* Sr2PbNbO6 (space group P4/mmm): r²SCAN formation energy per atom -2.49 eV/atom
* KBiHf2O6 (space group Fm-3m): r²SCAN (remark: doubtful: it includes the strain energy of another functional's geometry) formation energy per atom -2.81 eV/atom
* CoFe (space group Cmmm), at 6 GPa: vdW-DF-cx density of states within about 0.2 eV of the Fermi energy 0.944 states/eV per atom, average v_F 3.491 10⁵ m/s, spin polarization near the Fermi level -59.38 %, largest single-site spin moment (m_max) 2.500 Bohr magnetons; vs expt.: CoFe (Pm-3m) at ambient pressure: ordered moment 2.9 μB (for Fe, ordered alloy, neutron diffraction and magnetometer)
* Hg2O (space group Pn-3m), at 2 GPa: RPBE (remark: doubtful) density of states within about 0.2 eV of the Fermi energy 0.225 states/eV per atom
* 24R-SiC: r²SCAN electron band mass 0.46 mₑ; vs expt.: SiC (α, wurtzite, P63mc): electron mass 0.6 m_e
* hcp Au: PBE+D3 average v_F 12.22 10⁵ m/s
* RbFeF4 (space group P4/mmm): r²SCAN lattice parameter a 3.882 angstrom, c-axis length 6.411 angstrom, crystal density 3.734 g/cm^3, mean nearest-neighbour distance 2.098 angstrom, shortest Rb nearest-neighbour distance 3.046 angstrom, distance from Rb to its farthest first-shell neighbor 3.046 angstrom
* zincblende InP: PET-OMAD-S (machine-learned potential) polycrystalline shear modulus in the Voigt-Reuss-Hill approximation 31.61 GPa, Young's modulus (Voigt–Reuss–Hill average) 81.32 GPa, energy relative to wurtzite -3.19 meV atom⁻¹; vs expt.: shear modulus 34.3 GPa (isotropic average of measured elastic constants), Young's modulus 89 GPa
* HfCoNiSi2 (space group I-4m2), +3% uniaxial strain along [001]: PBEsol total magnetic moment per atom 0.00 μ_B/atom
* CdS (space group P6_3mc), +0.5% biaxial strain in the (10-10) plane: PBEsol hole conductivity effective mass (directional harmonic mean) 0.296 mₑ, elastic strain energy 0.211 meV atom⁻¹, direction-averaged in-plane stress σ_ip (positive for tension) 0.422 GPa; vs expt.: unstrained CdS (wurtzite, zincblende): hole mass 0.8 m_e (300 K)
* hcp Sc (space group P6_3/mmc), +1.5% biaxial strain in the (10-10) plane: r²SCAN average volume per atom 25.4 A^3/atom; vs expt.: unstrained Sc (P63/mmc): volume 25.00 Å³/atom (diffraction)
* Ga2Al2SnO8 (space group C2/m), +2% biaxial strain in the (100) plane, other dimensions held: r²SCAN direction-averaged in-plane stress σ_ip (positive for tension) 8.889 GPa